Calculated properties

[DFT (PBEsol)] CeIrAs in No. 194: bulk modulus = 140 GPa
[PET-OMat-S (machine-learned potential)] Pt2Ni2GeSi3 in No. 99: bulk modulus = 154 GPa
[EAM (force field)] Ru in Fm-3m: bulk modulus = 326 GPa [experimental value: Ru (hcp, P63/mmc): bulk modulus 319.1 GPa (powder, 300 K, XRD compression curve to 151 GPa)]
[DFT (PBEsol)] InGa2AlSb4 in No. 160: bulk modulus = 49 GPa
[DFT (PBEsol)] purple plague (AuAl2): bulk modulus = 115 GPa
[DFT (r2SCAN)] InSb: bulk modulus = 44 GPa [experimental value: bulk modulus 48.1 GPa (single crystal, 0 K, ultrasonic pulses)]
[DFT (PBE)] Zr3Ge3N8 in No. 166: bulk modulus = 189 GPa
[DFT (PBE)] TlAlSb2 in P-4m2, on the lattice of InAlSb2: bulk modulus = 45 GPa
[DFT (PBE)] CsLiMoO4 in F-43m: bulk modulus = 32 GPa
[DFT (LDA)] ordered CdSe0.5Te0.5 in No. 156: bulk modulus = 51 GPa
[DFT (r2SCAN)] CdO in F-43m: bulk modulus = 108 GPa [experimental value: CdO (Fm-3m): bulk modulus 150 GPa (powder, high-pressure X-ray diffraction)]
[PET-OMAD-S (machine-learned potential)] Hf3CN2 in No. 12: bulk modulus = 252 GPa
[PET-MAD-S 1.6 (machine-learned potential)] Ag2CuSn in Pm: bulk modulus = 88 GPa
[DFT (r2SCAN)] Cs2WI6 in No. 225: bulk modulus = 11 GPa
[rev-vdW-DF2] 2H-WSe2 in P63/mmc: bulk modulus = 51 GPa [experimental value: bulk modulus 72 GPa]
[SevenNet-0 (machine-learned potential)] NiGeAs in No. 216: bulk modulus = 114 GPa
[DFT (r2SCAN)] MoSn2 in No. 180: bulk modulus = 136 GPa
[PET-OMat-S (machine-learned potential)] In2GaSb3 in P3m1: bulk modulus = 38 GPa
[PET-MAD-S 1.6 (machine-learned potential)] Hf2TiCN2 in Pm: bulk modulus = 230 GPa
[MACE-MPA-0 (machine-learned potential)] ZrSi4CGe4 in No. 44: bulk modulus = 76 GPa
[GFN1-xTB (tight binding)] ordered Si0.5Sn0.5 in No. 187: bulk modulus = 69 GPa
[PET-OMAD-S (machine-learned potential)] Y2Ga3Al3N8 in Pm: bulk modulus = 158 GPa
[PET-MAD-S 1.6 (machine-learned potential)] LiCu3Sn2 in No. 164: bulk modulus = 71 GPa
[MACE-MPA-0 (machine-learned potential)] YScV2O6 in P-3m1: bulk modulus = 160 GPa
[CHGNet 0.3.0 (machine-learned potential)] Ir: bulk modulus = 350 GPa [experimental value: bulk modulus 355 GPa (fcc, 300 K)]
[DFT (PBE)] fcc Ti: bulk modulus = 108 GPa [experimental value: Ti (P63/mmc): bulk modulus 107.7 GPa (293 K)]
[DFT (PBE)] fluorite TiO2: bulk modulus = 252 GPa [experimental value: TiO2 (phase not stated): bulk modulus 208 GPa]
[PET-OMat-S (machine-learned potential)] ordered Ta0.25Nb0.75P in No. 9, Cc ordering, 50% unlike pairs: bulk modulus = 189 GPa
[PET-MAD-S 1.6 (machine-learned potential)] Y2Cl3Br3 in Pm: bulk modulus = 16 GPa
[MACE-MPA-0 (machine-learned potential)] rutile NbO2 in P42/mnm: bulk modulus = 230 GPa [experimental value: NbO2 (tetragonal, I41/a): bulk modulus 235.42 GPa (296 K, adiabatic, Hill average from single-crystal constants, ultrasonic pulse)]
[GFN1-xTB (tight binding)] ordered InP0.6As0.4 in No. 160: bulk modulus = 61 GPa
[PET-OMat-S+D3(BJ) (machine-learned potential)] MgCd3Zn2S6 in P3m1: bulk modulus = 63 GPa